Calculated properties

* Au (gold) (No. 225): r²SCAN elastic stiffness constant C44 26.06 GPa [expt.: C44 = 43.6 GPa (fcc, single crystal)]
* MgCoO2 (P3m1): rigid-ion Morse (force field) (remark: not the ground state) elastic stiffness constant C44 39.93 GPa, νH 0.377, longitudinal sound velocity vl (polycrystalline) 6.329 km/s, S-wave velocity of the polycrystalline material 2.812 km/s, θD from elastic constants 412.3 K
* body-centered cubic molybdenum: GGA-PBEsol elastic stiffness constant C44 106.0 GPa, νH 0.306, longitudinal sound velocity vl (polycrystalline) 6.561 km/s, S-wave velocity of the polycrystalline material 3.469 km/s, θD from elastic constants 464.4 K [expt.: C44 = 108.9 GPa (298 K, ultrasonic pulse superposition), Poisson's ratio = 0.32 (bcc, 298 K), longitudinal speed of sound = 6370 m/s (bcc, 298 K), transverse speed of sound = 3497 m/s, or 3.497 km/s (bcc, polycrystal), Debye temperature = 440 K (calorimetric, enriched isotope Mo-100, ac calorimetry)]
* Cu3Au-type TiPt3: r²SCAN elastic stiffness constant C44 146.9 GPa, νH 0.300, longitudinal sound velocity vl (polycrystalline) 4.891 km/s, S-wave velocity of the polycrystalline material 2.612 km/s, θD from elastic constants 351.7 K